Crystal  Space group  Case  measured  Method  Result
CuAu-ordered copper aluminium disulphide  -  at p = 6 GPa  CuAlS2 (I-42d) at ambient pressure: volume 18.57 Å³/atom (diffraction)  AM05  mean atomic volume 17.3 A^3/atom
B19 VPt  Pmma  -1.6% uniaxial strain along [010]  unstrained VPt (P4/mmm): volume 14.08 Å³/atom (diffraction)  r²SCAN  mean atomic volume 13.9 A^3/atom
NbTaBaO₆  #8  -  -  GW (G0W0 from HSE06)  calculated VBM–CBM gap 6.07 eV
GeSn₂S₂Se₄  #156  -  -  rVV10  frequency of the lowest Γ-point optical mode (negative values denote imaginary frequencies) 20.48 1/cm